According to DFT-PBE, Be1 F2 (P$\bar{4}$m2) has a volume of 18.7 Å³ per atom. In the lab, Be1 F2 (P6222) shows a volume of 12.43 Å³/atom (diffraction).